Simulation summary

formula; symmetry; system; functional; remark; result; measured
AuAg3In2; Amm2, No. 38; -; MACE-MPA-0 (machine-learned potential); -; formation energy per atom -0.08 eV atom⁻¹; -
nickel disilicide; Fm-3m, No. 225; -; PET-OMat-S (machine-learned potential); -; cell volume per atom 13.3 Å^3/atom; volume 13.17 Å³/atom (diffraction)
Ge2SiN4; R3m, No. 160; -; LDA; doubtful: it includes the strain energy of another functional's geometry; formation energy per atom -0.77 eV atom⁻¹; -
MgIrPtZn; F-43m, No. 216; -; HSE06; doubtful: it includes the strain energy of another functional's geometry; formation energy per atom -0.58 eV atom⁻¹; -
2H-tungsten(IV) selenide; P63/mmc, No. 194; -1.5% uniaxial strain along [11-20]; HSE06+D3(BJ); -; calculated Eg 1.50 eV; unstrained WSe2 (2H, P63/mmc): band gap 1.2 eV (bulk, indirect)
V3GaO8; Cm; -; r2SCAN; -; net magnetic moment μ 0.17 Bohr magnetons per atom; -
In2Ga2AsSb3; Pmm2, No. 25; -2% biaxial strain in the (100) plane; r2SCAN; -; "energy difference ΔE with respect to the unstrained lattice 7.317 meV atom⁻¹; ⟨σ∥⟩ (tension positive) -1.946 GPa"; -
VTiSiGe3; C2, No. 5; -; PBEsol; -; bulk modulus 144 GPa; -
Y2ScInN4; Cmmm; at 8 GPa; r2SCAN; doubtful; "mean high-frequency relative permittivity 8.465; static refractive index n(0) averaged over directions 2.909"; -
CsRbCdZn2O4; Cm, No. 8; -; MACE-MPA-0+D3(BJ) (machine-learned potential); -; formation energy per atom -1.42 eV atom⁻¹; -
YTiBr2Cl4; P1; -; rVV10; -; cell volume per atom 28.4 Å^3/atom; -
NiAlGe; F-43m, No. 216; at 8 GPa; PET-OMAD-S (machine-learned potential); without LO-TO splitting; ω_max(Γ) 328 cm⁻¹; -
ScInS2; R-3m, No. 166; -1.5% biaxial strain in the (0001) plane; TASK; -; calculated minimum vertical band gap 2.078 eV; -
HfTi2S6; R-3, No. 148; -; optB88-vdW; -; formation energy per atom -1.71 eV atom⁻¹; -
Ta3TiC2; Pm, No. 6; -; PET-OMAD-S (machine-learned potential); doubtful: the cell is unstable against strain in DFT; "Hill shear modulus 109.5 GPa; Young's modulus (Voigt–Reuss–Hill average) 279.3 GPa; Voigt-Reuss-Hill Poisson ratio ν_VRH 0.276; aggregate compressional wave velocity VP 5.272 km/s; isotropic aggregate VS 2.934 km/s; Debye temperature from elastic wave velocities 409.8 K"; -
NaIn3; I4/mmm, No. 139; -; WC; -; calculated Eg 0.00 eV; -
TaTiN2; Cmc21; -; r²SCAN+SOC; -; cell volume per atom 10.2 Å^3/atom; -
La2YF3At6; Cm, No. 8; -; HSE06+D3(BJ); -; "hole eff. mass (directional harmonic avg.) 0.471 m0; Hill shear modulus 17.14 GPa; Young's modulus (Voigt–Reuss–Hill average) 43.84 GPa; max. Γ phonon freq. (computed cell) 281.4 cm⁻¹; E_mix (ref. LaFAt2 and YFAt2, both R3m) 3.877 meV atom⁻¹; Voigt-Reuss-Hill Poisson ratio ν_VRH 0.279"; -
SrGeV2O8; P-3; -; PBEsol; -; "C33 108.3 GPa; C44 34.39 GPa; aggregate compressional wave velocity VP 4.362 km/s; isotropic aggregate VS 2.775 km/s; Debye temperature from elastic wave velocities 379.1 K"; -
CaLaCu; Cmcm, No. 63; -; vdW-DF-cx; -; cell volume per atom 28.6 Å^3/atom; -
Hf2TaMo3; P4mm; -; HSEsol; -; cell volume per atom 17.4 Å^3/atom; -
TaMn4Ru; F-43m; -; HISS; -; "density of states within about 0.2 eV of the Fermi energy 0.450 states/eV per atom; C11 152.7 GPa; C12 321.2 GPa; C44 145.0 GPa"; -
TiMo2CN2; Cm, No. 8; -; HSE06; -; calculated Eg 0.00 eV; -
Cs2BiSbN2; Cm, No. 8; -; LDA; -; density of states within about 0.4 eV of the Fermi energy 0.644 states/eV per atom; -
Co8N; Fm-3m; on the lattice of Mn8N; r2SCAN; -; "mean nearest-neighbour distance 2.174 Å; average distance from the Co site to the atoms in its nearest-neighbour shell 2.594 Å"; -
MgZn2SSe2; I-4m2; -; PBEsol+D3(BJ); -; hole eff. mass (directional harmonic avg.) 0.346 m0; -
MgIrGa; I4mm; +2% biaxial strain in the (001) plane; r2SCAN; -; "density of states within about 0.2 eV of the Fermi energy 0.437 states/eV per atom; mean magnitude of the group velocity on the Fermi surface 3.508 10⁵ m/s; energy difference ΔE with respect to the unstrained lattice 8.246 meV atom⁻¹; ⟨σ∥⟩ (tension positive) 3.955 GPa"; -
Zr2AuAg; P4mm, No. 99; -; r2SCAN; -; electron-phonon resistivity at 300 K 16.7 micro-ohm cm; -
ZrHf2O6; Cm; -; r²SCANh; -; calculated minimum vertical band gap 5.567 eV; -
MgInAlTe4; I-4, No. 82; +2% uniaxial strain along [100]; HSE06; -; calculated minimum vertical band gap 2.383 eV; -
Ba2MgCu; R3m, No. 160; -; HISS; without LO-TO splitting; ω_max(Γ) 201 cm⁻¹; -
Pd4SnBi; F-43m; -; r²SCAN-L; -; density of states within about 0.2 eV of the Fermi energy 1.028 states/eV per atom; -